Calculated properties

MnFe4Pt3 (space group Pm), +2% biaxial strain in the (001) plane by PBEsol => unit-cell parameter a 2.706 Å, b 8.641 Å, unit-cell edge length c 4.436 Å, crystal density 13.82 g/cm^3, mean nearest-neighbor separation 2.520 Å, minimum distance from Mn to its nearest neighbors 2.487 Å
NbPd3Zn2 (space group P4/mmm) by PET-OMat-S (machine-learned potential) => isotropic shear modulus μ (Hill approximation) 63.62 GPa, Young's modulus (Voigt–Reuss–Hill average) 167.8 GPa, elastic tensor component C11 249.9 GPa, elastic tensor component C12 90.79 GPa, elastic tensor component C13 129.8 GPa, elastic tensor component C33 190.4 GPa
C14 TiCr2 (space group P63/mmc, hexagonal), biaxially strained by -1% in the (0001) plane by HSE06 => volume per atom 12.9 Å³/atom; vs measured: unstrained TiCr2 (P63/mmc): volume = 14.05 Å³/atom (diffraction)
V2ReS6 (space group Cm, monoclinic) by vdW-DF3-opt2 => electronic DOS in a window of about ±0.2 eV centered on the Fermi energy 0.438 states/eV per atom
BaPbCo2O6 (space group P-6m2, hexagonal), FM by LAK => electronic DOS in a window of about ±0.2 eV centered on the Fermi energy 0.401 states/eV per atom, spin polarisation near the Fermi level -99.97 %, maximum local spin moment 0.775 μ_B
LaAgGa2Al (space group I-4m2, tetragonal) by PET-OMat-S (machine-learned potential) => B_0 74 GPa
Mo2Ti2S3Te5 (space group P3m1) by optB88-vdW => volume per atom 24.3 Å³/atom
AgCuCdSiTe4 (space group I-4, tetragonal), (001) in-plane biaxial strain of +1.6%, no out-of-plane cell relaxation by LDA => energy relative to the unstrained structure 5.296 meV atom⁻¹, half-trace of the in-plane stress tensor (compression negative) 1.859 GPa